Computed values

V2ZrSrO8 in P-3m1 by r²SCAN0 => theoretical band gap E_g 5.77 eV
δ-WC by GW (G₀W₀@PBEsol) => theoretical band gap E_g 0.00 eV [lab value: band gap = 0 eV (a metal, no gap)]
ordered Cd0.25Zn0.75Se in Pm by DSH => theoretical band gap E_g 2.58 eV [lab value: Cd0.25Zn0.75Se (alloy, F-43m): band gap = 2.46 eV (film, 15 K, photoluminescence)]
ordered ZnS0.5Se0.5 in P-4m2 by HSE06 => theoretical band gap E_g 2.78 eV
Al9PtMoW in P312 by r²SCAN => theoretical band gap E_g 0.00 eV
Hf2ZrTiSi2 in Fmm2 by HSE06 => theoretical band gap E_g 0.00 eV
AlCuNb in P63/mmc by GGA-PBEsol => theoretical band gap E_g 0.00 eV
Sc2Te in P-3m1 by LDA => theoretical band gap E_g 0.00 eV
AlSCl in P3m1, +1.5% uniaxial strain along [1-100] by HSE06+D3 => theoretical band gap E_g 4.87 eV
NbSe4 in P4/mcc by SCAN => theoretical band gap E_g 0.00 eV
LaCuO in P4/nmm, on the lattice of LaAuO by mBEEF => theoretical band gap E_g 0.00 eV
L12 Ni3Pt in Pm-3m, +1.5% biaxial strain in the (001) plane by LDA => theoretical band gap E_g 0.00 eV
SnZnAu2Se3S in Cm by rev-vdW-DF2 => theoretical band gap E_g 0.00 eV
Be3Cd3Se5Te in P3m1 by r²SCAN+SOC => theoretical band gap E_g 1.35 eV
AlGa2AsSe2S in Cm by PBE0-1/3 => theoretical band gap E_g 3.12 eV
Cu2CaSrAs2 in P-3m1 by HSE06 (remark: doubtful) => theoretical band gap E_g 0.62 eV